Computed values

r²SCAN+rVV10 gives CuZn2AlS4 (I-42m, #121) a theoretical density of 3.86 g/cm³, an energy relative to competing phases of 1 meV atom⁻¹ and a cohesion energy of 3.91 eV atom⁻¹.
HSE06 with spin-orbit coupling predicts that Ti2GeO6 (Ibam, #72) has a theoretical band gap of 5.67 eV.
r²SCAN+rVV10 gives a Ca3CuAg2(201) slab (Pnma, #62) a work function of 3.19 eV.
the study of doping limits (r²SCAN, against HSE06's band edges) gives Ga2Al4O9 (C2/m, #12) a p-type pinning level E_pin − E_VBM of 0.57 eV and an E_CBM − E_pin for n-type doping of 0.72 eV.
r2SCAN gives an Y2PbO(112) slab (I-42d, #122) a surface energy of 0.71 J m⁻².
r²SCAN+rVV10 gives Cu3PSe4 (I-42m, #121) a theoretical density of 5.53 g/cm³, an energy relative to competing phases of -16 meV atom⁻¹ and a cohesion energy of 3.54 eV atom⁻¹.
r2SCAN predicts that ScCu4Ag (F-43m, #216) has a compression modulus of 132 GPa.
r²SCAN+rVV10 gives SnO (Pmn21) an average volume per atom of 19.0 Å^3/atom. Experiment gives SnO (P4/nmm) a volume of 18.13 Å³/atom (296 K, diffraction).